Computed values

formula; space group; theory; result; measured
tetragonal Ga2 Mg1 Te4; I-4; HSE06; calculated min. direct gap 2.37 eV; -
monoclinic Ta2 Te3; C2/m; r2SCAN; volume 27.7 Å³ per atom; volume 25.83 Å³/atom (diffraction)